In the lab, BN (hexagonal (layered), P63/mmc) shows a smallest direct gap of 6.42 eV (film, 300 K, photocurrent excitation spectroscopy). At the AM05 level, c-boron nitride (+2.4% axial strain in the [001] direction) shows a computed lowest direct band-gap energy E_dir of 8.548 eV. According to rVV10, Li2Bi2O2SSe [#99] has a Hill shear modulus of 31.04 GPa, an isotropic Young's modulus in the Voigt–Reuss–Hill (VRH) scheme of 80.35 GPa, a C11 of 130.0 GPa, a C12 of 52.29 GPa and a C13 of 38.40 GPa. At the BEEF-vdW level, Ti2CN4 [#164] (with the lattice vectors of Hf2CN4) shows a computed E_gap of 0.67 eV. At the PBEsol level, WCuSe2 [#186] shows a volume of 17.4 Å³ per atom. At the PET-MAD-S 1.6 (machine-learned potential) level, Ti4C2AsSe [#187] shows a bulk modulus K of 148 GPa. At the r2SCAN level, MgYScPt2 [#119] (biaxial ε∥ = +1%, (001) plane) shows a unit-cell parameter a of 4.167 Å, a c-axis length of 12.08 Å, a density ρ of 8.683 g/cm^3, an average nearest-neighbor distance of 2.778 Å, a minimum first-shell distance around Y of 3.229 Å and a longest center-to-vertex distance in the Y coordination polyhedron of 3.229 Å. At the PBEsol level, K2AgPO4 [#121] shows a CBM effective mass of 0.47 m_0. At the r²SCAN+D3(BJ) level, ordered Mg0.125Cd0.5Hg0.375Te [#156] shows a formation enthalpy of -0.45 eV per atom. At the HSE06 level, Au8Sn [#139] (remark: doubtful) shows a density of states within about 0.2 eV of the Fermi energy of 0.224 states/eV per atom. According to rev-vdW-DF2, CrB-type YCo [Cmcm] has a volume of 19.5 Å³ per atom. At the rVV10 level, TiMo2Se6 [#156] shows a wavenumber of the lowest-lying optical phonon at the Brillouin zone centre (negative if imaginary) of 20.39 cm-1. At the vdW-DF-cx level, RhSn2 [I4/mcm] shows a density of states within about 0.2 eV of the Fermi energy of 0.413 states/eV per atom. Experimentally, GaN (P63mc) has a volume of 11.52 Å³/atom (diffraction). At the r2SCAN level, zinc-blende gallium(III) nitride [#216] shows a volume of 11.4 Å³ per atom. At the LDA level, Sr2CdIn3 [#8] shows a density of states within about 0.2 eV of the Fermi energy of 0.396 states/eV per atom. According to PBEsol, AcZn2VN4 [#121] (+1% axial strain in the [001] direction) has a wavenumber of the lowest-lying optical phonon at the Brillouin zone centre (negative if imaginary) of 134.5 cm-1, a mean high-frequency relative permittivity of 9.308 and a directionally averaged long-wavelength refractive index of 3.051. At the HSE03 level, cadmium zirconate [#62] (with the lattice vectors of CaZrO3) shows a computed lowest direct band-gap energy E_dir of 3.739 eV. At the SevenNet-0 (machine-learned potential) level, La2FeAlO6 [#87] (under biaxial strain of +3% in the (001) plane, other dimensions fixed) (remark: not the ground state; without LO-TO splitting) shows a highest Γ-point phonon frequency of 652 cm-1. At the LDA level, KRhSSe [R3m] shows a formation enthalpy of -0.92 eV per atom. At the LDA+U level, ordered Ba0.5Sr0.5Mo0.5W0.5O4 [#119] shows a bulk modulus K of 70 GPa. According to r²SCAN+rVV10, ZrPtS3Se [#8] has a volume of 21.9 Å³ per atom. According to LDA, Ti3AlB4 [#47] has a density of states within about 0.2 eV of the Fermi energy of 0.397 states/eV per atom. At the LDA level, TiW2Ru [#71] shows a density of states within about 0.2 eV of the Fermi energy of 0.631 states/eV per atom and a mean Fermi velocity ⟨vF⟩ of 5.185 10⁵ m/s. According to PBEsol+SOC, ordered Sn0.125Ge0.75Si0.125 [#156] has a computed E_gap of 0.00 eV. At the rSCAN level, Si6C3SnGe2 [#42] (remark: doubtful: it includes the strain energy of another functional's geometry) shows a ΔH_mix relative to Si2CSn (Fmm2) and Si2CGe (Fmm2) of -0.005 meV/atom. At the PBEsol level, MgInNO [Pmc21] (remark: without LO-TO splitting) shows a highest Γ-point phonon frequency of 585 cm-1. At the optPBE-vdW level, ordered Mg0.4Cd0.4Hg0.2Se0.2Te0.8 [#8] shows a formation enthalpy of -0.59 eV per atom. According to PBEsol, Sc2GaN3 [#63] has a computed lowest direct band-gap energy E_dir of 0.695 eV. At the PET-OMAD-S (machine-learned potential) level, Ga5P3Sb2 [R3m] shows a wavenumber of the lowest-lying optical phonon at the Brillouin zone centre (negative if imaginary) of 37.23 cm-1, an isotropic average of the lattice thermal conductivity tensor at 300 K of 15.51 W/(m·K), a κL perpendicular to c at 300 K of 18.03 W/(m·K), a κL along the c axis at 300 K of 10.48 W/(m·K) and a directionally averaged lattice thermal conductivity at 300 K without isotope scattering of 15.85 W/(m·K). According to r2SCAN, CoPdAgIn [#47] (with the lattice vectors of PtPdAgIn) has a magnetic moment per atom of 0.46 μB per atom. According to PET-OMAD-S (machine-learned potential), ordered Cs0.25Rb0.75Te [#6] has a volume of 39.0 Å³ per atom. According to PBEsol, Na2LiAlI4 [#139] (remark: doubtful) has a mean high-frequency relative permittivity of 6.574 and a directionally averaged long-wavelength refractive index of 2.564. At the r2SCAN level, CaVNiAs2 [#119] shows a wavenumber of the lowest-lying optical phonon at the Brillouin zone centre (negative if imaginary) of 110.8 cm-1.